| crystal | space group | case | functional | remark | result | measured |
|---|---|---|---|---|---|---|
| AlAg | P2$_{1}$3 | - | DFT (PBE) | - | V/N 17 Å³/atom | AlAg (R-3m): volume 17.18 Å³/atom (diffraction) |
| cubic zinc selenide | - | - | GW (G0W0@PBE) | - | calculated smallest valence-to-conduction band gap at the same k-point 2.264 eV | band gap 2.67 eV (zincblende) |
| AuCoAs | P-62m | at 7.5 GPa | DFT (PBEsol) | - | electronic DOS in a window of about ±0.2 eV centered on the Fermi energy 0.928 states/eV per atom; degree of spin polarisation around E$_{F}$ -52.54 %; maximum local spin moment 0.782 μ_B | - |
| W2Mo2STe7 | - | sheet, +2.25% biaxial strain in its plane | DFT-LDA | doubtful | work function 4.8 eV | - |